First-principles data

With DFT (PBEsol), we obtain for NbNi2Ti3 (space group Fmm2, #42) a lowest zone-center optical phonon frequency (negative if imaginary) of 139.5 1/cm.

Calculations on HgS4SeZn4 (space group Imm2, #44) with r2SCAN meta-GGA yield a hole effective mass (harmonic mean over directions) of 0.370 m₀.

Calculations on Hg3ZnSeTe3 (space group Pmm2) (+0.8% biaxial strain in the (001) plane) with HISS yield a V/N of 31.6 Å^3/atom.

With rigid-ion Morse (force field), we obtain for rutile SnO2 (space group P42/mnm) a V/N of 12.0 Å^3/atom. In the lab, it shows a volume of 11.92 Å³/atom (diffraction).

Calculations on AlGaRuZn (space group F-43m, #216) with HSE06 hybrid DFT yield a calculated energy band gap of 0.00 eV.

Calculations on HfPtS3Se (space group Cm, #8) with RPA@r2SCAN yield a formation energy of -1.02 eV atom⁻¹.

With DFT (PBEsol), we obtain for Cd3MgSe2Te2 (space group Cmm2, #35) a formation energy of -0.60 eV atom⁻¹.

With DFT (PBEsol), we obtain for AgLaSi (space group I-4m2, #119) a lowest zone-center optical phonon frequency (negative if imaginary) of 74.56 1/cm, a phonon-induced electrical resistivity parallel to the basal plane at room temperature of 82.04 micro-ohm cm, a c-axis ρ_e-ph at room temperature of 197.0 micro-ohm cm, a λ_e-ph of 0.762 and a 300 K electron mean free path of 2.418 nm.

With DFT-LDA, we obtain for HfIrBi (space group F-43m) (on the lattice of HfCoBi) a calculated E_g (direct) of 0.853 eV.

Calculations on Ca2LaZn3 (space group P4/mmm, #123) with WC yield a density of states within about 0.2 eV of the Fermi energy of 0.848 states/eV per atom.

With DFT (PBEsol), we obtain for Cs4H4TeS3 (space group Cm) a V/N of 27.5 Å^3/atom.

With MACE-MPA-0 (machine-learned potential), we obtain for Ba3Lu2Se6 (space group I4/mmm, #139) (remark: without LO-TO splitting) a top zone-centre optical mode of 221 1/cm.

With HSE06 hybrid DFT, we obtain for AgBaCdPd (space group R3m, #160) (on the lattice of BaPdAgIn) a calculated energy band gap of 0.00 eV.

Calculations on AgAsO4Zn (space group I-4, #82) with DFT (PBEsol) yield an electron band mass of 0.33 m₀.

With HSE06 hybrid DFT, we obtain for Ni3O5Se (space group R3, #146) (remark: doubtful: it includes the strain energy of another functional's geometry) an enthalpy of mixing ΔH_mix from the P-3m1 end members NiO2 and NiSe2 of -20.50 meV atom⁻¹.

With rVV10, we obtain for Bi2Sb2S3Se3 (space group R3m) (remark: without LO-TO splitting) a top zone-centre optical mode of 243 1/cm.

Calculations on CSi5 (space group P3m1) with PET-OMAD-S (machine-learned potential) yield a G_Hill of 58.11 GPa, a VRH Young's modulus of 146.9 GPa, a C11 of 169.7 GPa, a C12 of 52.77 GPa, a C13 of 64.75 GPa and a C33 of 249.0 GPa.

With r2SCAN meta-GGA, we obtain for MgScPtZn (space group F-43m) a density of states within about 0.2 eV of the Fermi energy of 0.489 states/eV per atom, a mean Fermi speed of 6.594 10⁵ m/s, a direction-averaged ω_p of 5.894 eV and an orientation-averaged ρλ product of 9.934 10⁻¹⁶ Ω m².

With r2SCAN meta-GGA, we obtain for AlGeKO4 (space group I-4, #82) a lowest zone-center optical phonon frequency (negative if imaginary) of 103.7 1/cm, a relative permittivity ε_r (electronic contribution, averaged over directions) of 2.421, a zero-frequency electronic refractive index (directional average) of 1.556 and a double refraction (n_e − n_o) of -0.008.

Calculations on As2Na2Th (space group P-3m1, #164) (+2.4% biaxial strain in the (11-20) plane) with HSE06 hybrid DFT yield a V/N of 27.3 Å^3/atom.

Calculations on GaBAs2 (space group R3m) with HSE06 hybrid DFT (remark: without LO-TO splitting) yield a top zone-centre optical mode of 663 1/cm.

With r2SCAN meta-GGA, we obtain for Hf2N5Nb2V (space group P3m1, #156) a formation energy of -1.33 eV atom⁻¹.

Calculations on GeSSe (space group P3m1, #156) (on the lattice of HfSSe) with r2SCAN+D3(BJ) yield a mean nearest-neighbour (NN) spacing of 2.541 angstrom and an average nearest-neighbor distance at the 6-coordinate Ge site of 2.545 angstrom.

With r2SCAN meta-GGA, we obtain for Au2CdScSi2 (space group P-6m2, #187) a mass per unit volume of 9.306 g/cc, a mean nearest-neighbour (NN) spacing of 2.616 angstrom, a length of lattice vector a of 4.210 angstrom, a lattice parameter c of 7.063 angstrom and an average nearest-neighbor distance at the 14-coordinate Cd site of 3.159 angstrom.